DFT results

Formula, Space group, System, Functional, Calculated smallest direct gap [eV], observed
Cu2ZnI4 (copper zinc iodide), #121, "+2% [100] uniaxial strain, lateral dimensions fixed", DD-RSH-CAM, 4.168, "Cu2ZnI4 (I-42m): band gap 3.1 eV (film, optical absorption)"
AuK4HCl2, #10, -, r²SCAN0, 4.447, -